hydrogen chloride phase III, pressure: 1 GPa by r2SCAN+D3(BJ) (remark: without LO-TO splitting) -> top optical phonon 2611 cm⁻¹ [measured: HCl (Cmc21) at ambient pressure: highest zone-centre phonon 2748 cm⁻¹ (77 K, vibrational spectroscopy)]
B1 yttrium nitride, under biaxial strain of +1.5% in the (001) plane by r²SCAN (remark: without LO-TO splitting) -> top optical phonon 243 cm⁻¹
BaAs₃ (barium arsenide) (C2/m), under biaxial strain of +1.6% in the (001) plane by PET-OMAD-S (machine-learned potential) (remark: without LO-TO splitting) -> top optical phonon 235 cm⁻¹
LaPdSn (P-62m) by PBEsol (remark: without LO-TO splitting) -> top optical phonon 174 cm⁻¹
PbTe₃ (lead telluride) (P4/mmm), at the lattice parameters of SnTe₃ by HSE06 (remark: without LO-TO splitting) -> top optical phonon 141 cm⁻¹
CsAgTe (cesium silver telluride) (P6̄m2) by vdW-DF3-opt2 (remark: without LO-TO splitting) -> top optical phonon 136 cm⁻¹
BeZn₂Te₃ (beryllium zinc telluride) (P3m1), pressure: 2 GPa by PET-MAD-S 1.6+D3(BJ) (machine-learned potential) (remark: without LO-TO splitting) -> top optical phonon 482 cm⁻¹
Ba₄PtP (barium platinum phosphide) (P2/m), under biaxial strain of -0.5% in the (010) plane by PBEsol (remark: without LO-TO splitting) -> top optical phonon 211 cm⁻¹
silica (SiO₂) (C2), under biaxial strain of -0.8% in the (010) plane by r²SCAN (remark: without LO-TO splitting) -> top optical phonon 1222 cm⁻¹ [measured: unstrained SiO2 (rutile (stishovite), P42/mnm): highest zone-centre phonon 967 cm⁻¹ (Raman scattering)]
YLiSTe (R3̄m) by PET-OMAD-S (machine-learned potential) (remark: without LO-TO splitting) -> top optical phonon 308 cm⁻¹
TaTi₂AlB (tantalum titanium aluminum boride) (P4/mmm) by PET-MAD-S 1.6 (machine-learned potential) (remark: without LO-TO splitting) -> top optical phonon 756 cm⁻¹
L12 Ni3Fe (Pm-3m) by HSE12s (remark: without LO-TO splitting) -> top optical phonon 305 cm⁻¹